| crystal | space group | system | method | remark | result | lab value |
|---|---|---|---|---|---|---|
| Y₉Hf₂N₁₃ | P4/mmm | - | r2SCAN meta-GGA | - | formation energy -1.7 eV/atom | - |
| Co₃SnBi | Pnma | - | r2SCAN+rVV10 | - | magnetic moment 0.8 μB/atom | - |
| TmHfN₂ | P6₃/mmc | - | r2SCAN meta-GGA | - | volume 12 Å³/atom | - |
| Al₄As₂S₃ | Cmc2₁ | - | r2SCAN+rVV10 | - | shear modulus 29 GPa; Young's modulus 72 GPa | - |
| Ba₂IrO₅ | Pnma | - | r2SCAN meta-GGA | - | magnetic moment 0.0 μB/atom | - |
| silver(I) oxide (311) surface | Fd3̄m | - | r2SCAN meta-GGA | perhaps lowered by a distortion | surface energy 0.2 J/m2 | - |
| PbGa₈O₁₂F₄ | C2/m | - | G0W0 with spin-orbit coupling | - | calculated band gap 3.7 eV | - |
| Mg₅Ta₄O₁₅ | P1 | - | HSE06 hybrid DFT | - | calculated least direct gap 5.39 eV | - |
| Cs₁₂O₃Te₂ | R3̄m | - | r2SCAN+rVV10 | - | density 3.74 g/cm³; cohesive energy 2.45 eV/atom; states at Fermi level 0.307 per eV per atom | - |
| ordered Ba₀.₇₅Sr₀.₂₅O (210) surface | Pm3̄m | - | r2SCAN meta-GGA | - | surface energy 0.6 J/m2 | - |
| Mg₃Ta₄O₁₂F₂ | P3 | - | r2SCAN meta-GGA | - | shear modulus 76 GPa; Young's modulus 193 GPa | - |
| MgAl₂SnN₄ | I4̄ | - | r2SCANh | - | volume 12 Å³/atom | - |
| ScInO₃ | R3̄ | - | HSE06 with spin-orbit coupling where it matters, at 300 K | - | density-of-states mass of the electrons in HSE06 0.45 mₑ | - |
| Zn8Sc3Ti10Ta3O40 | Pm | (021) surface | r2SCAN meta-GGA | - | surface energy 0.9 J/m2 | - |
| PdSc₂Te₂ | P3̄m1 | - | r2SCAN+rVV10 | - | volume 27 Å³/atom | - |
| Zr₁₅Ag₂Hg₂Sb (112̄0) surface | R3̄c | - | r2SCAN+rVV10 | - | surface energy 2.1 J/m2 | - |
| germanium ditelluride | I4̄2d | - | r2SCAN with spin-orbit coupling | - | spin splitting at the conduction edge in r2SCAN 19 meV; valley splitting of the valence edge in r2SCAN 0.000 meV | - |
| BaInGe₄N₇ | P6₃mc | - | DD-RSH-CAM with spin-orbit coupling | - | calculated excess of the least direct gap over the band gap by DD-RSH-CAM 0.00 eV | - |
| BaYCuTe₃ | Cmcm | - | the study of doping limits (r2SCAN, against HSE06's band edges) | - | p-type doping limit above the valence-band top -0.26 eV; n-type doping limit below the conduction-band bottom 0.37 eV | - |
| LiSr2IrO6 | I4/m | - | HSE06 hybrid DFT | - | calculated band gap 0.4 eV | - |
| Rh₂MnPb (110) surface | Fm3̄m | - | r2SCAN meta-GGA | - | work function 4.4 eV | - |
| Re₂₃OsAl₂₄Si₂₄ | Amm2 | - | r2SCAN meta-GGA | - | density 9.91 g/cm³; energy above competing phases 10 meV/atom; cohesive energy 5.79 eV/atom; states at Fermi level 0.13 per eV per atom | - |
| Rb2Ba2Ni3O9 | P-6m2 | - | r2SCAN+U | - | bulk modulus 37 GPa | - |
| Zr2MnIr5B2 | P4/mbm | - | r2SCAN meta-GGA | - | density 14.66 g/cm³; energy above competing phases 37 meV/atom; cohesive energy 7.06 eV/atom; states at Fermi level 0.27 per eV per atom | - |
| ordered In₁.₅Ga₀.₅O₃ | R3 | - | the study of doping limits (r2SCAN, against HSE06's band edges) | - | p-type doping limit above the valence-band top 1.22 eV; n-type doping limit below the conduction-band bottom -1.59 eV | - |
| BeIn₂S₄ | Pc | Cd on the In site (Cd_In) | the study of a defect (r2SCAN+rVV10, along one configuration coordinate) | - | room-temperature width of the acceptor's emission band 0.42 eV; defect's Huang-Rhys factor 19.2 | - |
| magnesia | - | - | r2SCAN+rVV10 | - | volume 9 Å³/atom | volume = 9.34 Å³/atom (diffraction) |
| LiBiO₂(OH)₂ | C2/c | - | r2SCAN+D4 | - | volume 11 Å³/atom | - |
| K₂Hf₉N₁₂ | C2/m | - | r2SCAN meta-GGA | - | magnetic moment 0.0 μB/atom | - |
| W(N3)6 | P-3 | - | HSE06+D3 | - | formation energy 0.7 eV/atom | - |
| HgCd₅Te₂Se₄ | C2 | - | r2SCAN+rVV10 | - | density 6.06 g/cm³; energy above competing phases 33 meV/atom; cohesive energy 2.50 eV/atom | - |
| erbium titanate | Fd3̄m | - | r2SCAN+U | - | bulk modulus 210 GPa | bulk modulus = 220 GPa (cubic pyrochlore, powder, high-pressure XRD equation of state) |